compound & symmetry & case & functional & remark & result & experiment \\
\hline
LuYVMnC$_3$ & Cm & - & r2SCAN & - & maximum on-site magnetic moment 2.55 μB; saturation magnetic polarisation J$_s$ 0.00 T; abs((N_↑ − N_↓)/(N_↑ + N_↓)) at E$_F$ 0.00 %; magnetic energy difference ΔE = E$_{other}$ − E$_{FM}$ (lowest-energy other order) -50 meV per magnetic atom & - \\
GaC & P6/mmm & - & r2SCAN+rVV10 & - & magnetic moment 0.0 Bohr magnetons per atom & - \\
(210)-oriented CsRb$_2$TlAt$_4$ surface & P4/mmm & - & r2SCAN+rVV10 & perhaps lowered by a distortion & surface energy per unit area 0.2 J/m^2 & - \\
(CH$_3$F)$_2$(Cl$_2$) & P2$_1$/c & - & rev-vdW-DF2 & - & crystal density 1.47 g/cm3; energy above the convex hull of competing phases 268 meV per atom & - \\
Lu8Zr2V2Mo3Fe15 & R-3m & - & r2SCAN & - & volume per atom 16 A^3/atom & - \\
BeO & F$\bar{4}$3m & - & r2SCAN & - & ion-clamped dielectric constant (r²SCAN) 2.96 & BeO (P63mc): electronic permittivity = 2.9 (from n squared) \\
Mn2ZnAs2 & P42/nmc & - & UppASD on a fit to orders in HSE06 & - & Néel temperature used in the spin-dynamics simulation 398 K; maximum spin-wave frequency at 300 K 26.8 THz; magnon linewidth at the top of the spin-wave spectrum (300 K) 3.0 THz & - \\
EuTa$_2$S$_6$ & P$\bar{3}$ & - & r2SCAN & - & maximum on-site magnetic moment 6.76 μB; saturation magnetic polarisation J$_s$ 0.37 T; magnetic energy difference ΔE = E$_{other}$ − E$_{FM}$ (lowest-energy other order) 3 meV per magnetic atom & - \\
CoC4 & P-3m1 & - & r2SCAN+rVV10 & - & crystal density 5.29 g/cm3; energy above the convex hull of competing phases 167 meV per atom; crystal binding energy relative to isolated atoms 7.00 eV atom⁻¹; density of states at the Fermi energy 0.19 per eV per atom & - \\
In3NbS6 & C2/m & - & r2SCAN+rVV10 & - & maximum on-site magnetic moment 0.83 μB; saturation magnetic polarisation J$_s$ 0.00 T; abs((N_↑ − N_↓)/(N_↑ + N_↓)) at E$_F$ 0.00 %; magnetic energy difference ΔE = E$_{other}$ − E$_{FM}$ (lowest-energy other order) -38 meV per magnetic atom & - \\
SnCF$_8$ & P31m & - & r2SCAN+rVV10 & - & calculated energy gap 4.4 eV & - \\
CaF$_2$ & P4/mmm & - & r2SCAN & - & G-modulus 44 GPa; Young's modulus 113 GPa & CaF2 (Fm-3m): Young's modulus = 110 GPa; CaF2 (cubic, Fm-3m): shear modulus = 42 GPa (polycrystal, 293 K) \\
SrCuCrF$_6$ & P$\bar{3}$1c & - & r2SCAN+U & - & crystal density 4.04 g/cm3; energy above the convex hull of competing phases 107 meV per atom & - \\
Lu$_4$Mn$_3$Ga$_4$Al & R3m & - & a learned potential, on a structure that the potential relaxed and DFT didn't & - & MLIP-relaxed volume (no DFT relaxation) 18.36 A^3/atom; ΔE$_f$ with both energy and relaxation from an ML potential instead of DFT -0.380 eV atom⁻¹; MLP-predicted formation energy with respect to competing phases for a structure relaxed by the MLP only, without DFT 108 meV per atom & - \\
TaNb2Se5 & Cmcm & - & r2SCAN+rVV10 & - & volume per atom 21 A^3/atom & - \\
PtMoO5 & P-1 & no spin & r2SCAN+rVV10 & - & crystal density 7.74 g/cm3; crystal binding energy relative to isolated atoms 5.23 eV atom⁻¹ & - \\